Calculated properties

Na2ZnSiO4 (C2221); LAK; CBM effective mass: 0.43 m₀
Sn2TiS6, sheet; GGA-PBE; E_vac − E_VBM: 6.8 eV
NbCrCN (P3m1); MACE-MPA-0 (machine-learned potential); enthalpy of formation: -0.4 eV per atom
Ge4NH4Cl, sheet; r²SCAN (remark: doubtful); electron affinity χ: 3.2 eV
TaNbMo2S8 (Imm2), +1% biaxial strain in the (010) plane; GFN1-xTB (tight binding); V/N: 17 Å^3/atom
LuSc3Ga2Al2O12 (R3), +2.4% uniaxial strain along [0001]; r²SCANh; computed Eg^dir: 5.771 eV
face-centered cubic Zr; ADP (force field); V/N: 23 Å^3/atom [observed: Zr (Im-3m): volume = 23.72 Å³/atom (diffraction)]
MgInAlO4 (R3m), +2% uniaxial strain along [1-100], other dimensions held; PBE+D4; computed Eg^dir: 2.759 eV
LiCo3Al2O8 (R3m); PBE+U; cell parameter a: 5.668 Å; cell length c: 13.83 Å
MoSeTe, sheet; HSE06@PBE (remark: doubtful); E_vac − E_VBM: 4.9 eV
RbKHgO2 (I4mm), -1.2% uniaxial strain along [001]; GGA-PBE; V/N: 24 Å^3/atom
LiPbN (P42/mmc); GGA-PBE; second-order elastic constant C33: 108.6 GPa; second-order elastic constant C44: 2.43 GPa
Ga8TeSe7 (P3m1), -1.6% biaxial strain in the (0001) plane; PBE+D3(BJ); cell parameter a: 3.758 Å; cell length c: 32.32 Å; mass density: 5.200 g/cc; average nearest-neighbor distance: 2.470 Å; shortest bond length from Te to its first coordination sphere: 2.599 Å; first-shell Te bond distance (max.): 2.599 Å
InGa3Se4 (P3m1), -1.5% biaxial strain in the (0001) plane; SevenNet-l3i5+D3(BJ) (machine-learned potential); ΔE vs. the undeformed cell: 3.770 meV per atom; average in-plane stress (σxx + σyy)/2 (tensile > 0): -1.601 GPa
RbInS2 (I4/mcm); r²SCAN (remark: without LO-TO splitting); top zone-centre optical mode: 337 cm^-1
Al2PSb (R3m); r²SCAN; V/N: 25 Å^3/atom